DFT results

PET-MAD-S 1.6 (machine-learned potential) run on Sc2HfZr3Al6 (space group C2), Imm2 order with 33% unlike pairs finished: atomic volume = 19.1 Å3/atom
r²SCAN run on ordered SrSe0.25Te0.75 (space group Cmmm, orthorhombic), [100] axis strained uniaxially by +2.4% finished: atomic volume = 36.4 Å3/atom
r²SCAN run on cesium hexafluorosilicate (space group Fm-3m, cubic) finished: atomic volume = 19.5 Å3/atom [expt.: volume = 19.52 Å³/atom (diffraction)]
MACE-MPA-0 (machine-learned potential) run on L12 Ni3Fe, +4.5% isotropic strain within the (111) plane finished: atomic volume = 11.8 Å3/atom [expt.: unstrained Ni3Fe (Pm-3m): volume = 11.14 Å³/atom (diffraction)]
EAM (force field) run on Ti3Cu (space group Pm-3m, cubic), -1% isotropic strain within the (110) plane finished: atomic volume = 16.2 Å3/atom [expt.: unstrained Ti3Cu (P4/mmm): volume = 15.53 Å³/atom (diffraction)]
HSE06+D3 run on C2H8N2 (space group P21/c), at 2 GPa finished: atomic volume = 6.3 Å3/atom [expt.: C2H8N2 (P21/c) at ambient pressure: volume = 7.19 Å³/atom (296 K, diffraction)]
r²SCAN run on Ca2SiS4 (space group P21/m) finished: atomic volume = 22.3 Å3/atom
HSE06+D3 run on InSb3S2Te4 (space group Pm, monoclinic), +2% isotropic strain within the (001) plane finished: atomic volume = 30.7 Å3/atom
r2SCAN+rVV10 run on Ag12In3Sn (space group P4/mmm, tetragonal) finished: atomic volume = 18.1 Å3/atom
PET-OMat-S (machine-learned potential) run on MnFe2Al4 (space group R-3m, rhombohedral), at 20 GPa finished: atomic volume = 12.0 Å3/atom
PBEsol+D3(BJ) run on CH4N2O (space group P21212, orthorhombic), at 2 GPa finished: atomic volume = 7.1 Å3/atom
LDA run on platinum(II) sulfide (space group Fm-3m, cubic) finished: atomic volume = 15.2 Å3/atom [expt.: PtS (P42/mmc): volume = 18.36 Å³/atom (diffraction)]